crystal & space group & system & theory & average volume per atom [Å³/atom] & measured \\
\hline
tripotassium antimonide & #194 & 1 GPa & DFT-r2SCAN & 40.3 & K3Sb (P63/mmc) at ambient pressure: volume = 42.02 Å³/atom (diffraction) \\
Co$_{2}$Pd & #71 & (001) in-plane biaxial strain of +3% & DFT-PBEsol & 12.3 & - \\